First-principles data

We ran PBE+U on VAlO3 (R32, no. 155) and found that its net magnetization is 0.4 μB per atom. When Li4Fe3CoO8 (R-3m, no. 166) (uniaxially strained by -1% along [0001]) is calculated with DFT-PBE, the net magnetization is 0.8 μB per atom. We ran r2SCAN+rVV10 on TiVI6 (P-31m, no. 162) and found that its net magnetization is 0.4 μB per atom. When ZrVS2Se2 (P-3m1, no. 164) is calculated with vdW-DF, the net magnetization is 0.2 μB per atom. When Co2FeSi (Fm-3m) is calculated with DFT (r2SCAN), the net magnetization is 1.5 μB per atom. In experiments on it, the net moment is 1.49 μB/atom (at 5 K, by SQUID magnetometry, on a polycrystal). We ran WC on FeNiB2 (Amm2, no. 38) (sheared by +1.5% between the [001] and [010] axes) and found that its net magnetization is 0.2 μB per atom. When CuSnO2 (Imma, no. 74) is calculated with DFT-PBEsol, the net magnetization is 0.1 μB per atom. When Mn4HgGaO7 (P63/mmc, no. 194) is calculated with PBE+U, the net magnetization is 1.5 μB per atom. We ran DFT (r2SCAN) on Ni6CuAl (P4/mmm) (+5.4% shear strain between [001] and [110]) and found that its net magnetization is 0.3 μB per atom. When Fe3Co (Pm-3m, no. 221) (fixed Fe3Pt cell) is calculated with LAK, the net magnetization is 2.7 μB per atom. In experiments on unstrained Fe0.75Co0.25 (alloy, Im-3m), the saturation moment per atom is 2.45 μB (magnetization). We ran DFT-PBEsol on VCo2NiSi2 (Pmc21, no. 26) (biaxially strained by +2.4% in the (001) plane) and found that its net magnetization is 0.3 μB per atom. We ran DFT (r2SCAN) on Mn4Fe3AgO12 (Im-3, no. 204) and found that its net magnetization is 0.1 μB per atom. When Fe2CoPd (P4/mmm, no. 123) is calculated with DFT (r2SCAN), the net magnetization is 2.0 μB per atom. We ran hybrid DFT (HSE06) on a nanosheet of CrAlBr6 (fixed CrFeBr6 cell) and found that its net magnetization is 0.4 μB per atom. We ran DFT (r2SCAN) on Ba4Fe6ReO16 (C2, no. 5) and found that its net magnetization is 0.0 μB per atom. When bcc iron (Im-3m, no. 229) is calculated with DFT-PBE, the net magnetization is 2.2 μB per atom. Experimentally, it has a saturation moment per atom of 2.22 μB (ground state). When FeBiSb (P21/c, no. 14) is calculated with DFT-PBE, the net magnetization is 0.4 μB per atom. When Eu3GaO (Pm-3m) (+3% uniaxial strain along [111]) is calculated with DFT-PBE, the net magnetization is 4.2 μB per atom. We ran AM05 on WVO4 (Cmmm, no. 65) and found that its net magnetization is 0.3 μB per atom. We ran DFT-PBE on MnCuZnAl (P4mm, no. 99) (sheared by +2.25% between the [100] and [001] axes) and found that its net magnetization is 0.6 μB per atom. We ran DFT-PBE on Co3Fe (P-6m2, no. 187) and found that its net magnetization is 1.8 μB per atom. We ran DFT-PBE on τ-AlMn and found that its net magnetization is 1.2 μB per atom. When ThCrSe3 (Cmcm, no. 63) is calculated with hybrid DFT (HSE06), the net magnetization is 0.8 μB per atom. We ran hybrid DFT (HSE06) on NiNbO4 (P2/c, no. 13) and found that its net magnetization is 0.2 μB per atom. We ran PBE+U on Ag3Fe3MnO8 (R-3m, no. 166) and found that its net magnetization is 0.8 μB per atom. We ran WC on L21 Co2FeGe and found that its net magnetization is 1.3 μB per atom. Measurements on it find a net moment of 1.44 μB/atom. When La2ScRuO6 (P4/mmm) is calculated with DFT-PBEsol, the net magnetization is 0.1 μB per atom. When Sr4RhVO8 (P4/mmm) is calculated with PBE+U, the net magnetization is 0.0 μB per atom. We ran DFT (r2SCAN) on perovskite-type GdRh3B (sheared by +1.5% between the [110] and [001] axes) and found that its net magnetization is 1.3 μB per atom. Experiment gives unstrained GdRh3B (cubic perovskite, Pm-3m) a saturation moment per atom of 1.374 μB (ceramic, 2 K, isothermal magnetisation). When fcc cobalt is calculated with RPBE, the net magnetization is 1.7 μB per atom. In the lab, it shows a saturation moment per atom of 1.7 μB (fcc, bulk phase value). When Hf2NbTiO8 (P-42m, no. 111) is calculated with DFT-PBEsol (remark: doubtful: the run may have ended in a false, metastable or unconverged electronic or spin state), the net magnetization is 0.0 μB per atom. We ran DFT-PBE on Fe3Co2Ni (Cmmm) (-1.5% uniaxial strain along [010], other dimensions held) and found that its net magnetization is 2.0 μB per atom.